Simulation summary

According to r²SCAN, at 300 K with vibrations, Cu13Al3 (space group P4/mmm, no. 123) has a vibrationally corrected r²SCAN volume at room temperature of 12.10 Å3/atom.

According to r²SCAN, at 300 K with vibrations, CuAg8 (space group I4/mmm) has a vibrationally corrected r²SCAN volume at room temperature of 16.97 Å3/atom.

At the r²SCAN+rVV10, at 300 K with vibrations level, RuTeSe (space group P213, no. 198) shows a vibrationally corrected r²SCAN volume at room temperature of 19.93 Å3/atom.

At the r²SCAN, at 300 K with vibrations level, manganese thiochromite (space group C2/m, no. 12) shows a vibrationally corrected r²SCAN volume at room temperature of 17.63 Å3/atom. Experiment gives MnCr2S4 (Fd-3m) a volume of 18.45 Å³/atom (diffraction).

At the r²SCAN+rVV10, at 300 K with vibrations level, alpha-germanium(II) telluride (space group R3m, no. 160) shows a vibrationally corrected r²SCAN volume at room temperature of 27.51 Å3/atom. As measured, GeTe (Fm-3m) has a volume of 26.81 Å³/atom (diffraction).

According to r²SCAN, at 300 K with vibrations, CrGeO4 (space group Cmmm) has a vibrationally corrected r²SCAN volume at room temperature of 9.52 Å3/atom.

According to r²SCAN, at 300 K with vibrations, spinel ZnGa2O4 (space group Fd-3m) has a vibrationally corrected r²SCAN volume at room temperature of 10.43 Å3/atom.

At the r²SCAN+rVV10, at 300 K with vibrations level, Zn2SiO4-III (space group Pnma) shows a vibrationally corrected r²SCAN volume at room temperature of 12.28 Å3/atom. Experiment gives Zn2SiO4 (R-3) a volume of 12.42 Å³/atom (diffraction).

At the r²SCAN, at 300 K with vibrations level, CoCu3Al4 (space group P4/mmm) shows a vibrationally corrected r²SCAN volume at room temperature of 12.71 Å3/atom.

At the r²SCAN+rVV10, at 300 K with vibrations level, CuSb (space group P63/mmc, no. 194) shows a vibrationally corrected r²SCAN volume at room temperature of 19.30 Å3/atom.

At the r²SCAN, at 300 K with vibrations level, double perovskite barium nickel tungstate shows a vibrationally corrected r²SCAN volume at room temperature of 13.31 Å3/atom. In the lab, it shows a volume of 13.12 Å³/atom (diffraction).

According to r²SCAN, at 300 K with vibrations, Pm2Ag (space group P4/mmm) has a vibrationally corrected r²SCAN volume at room temperature of 29.03 Å3/atom.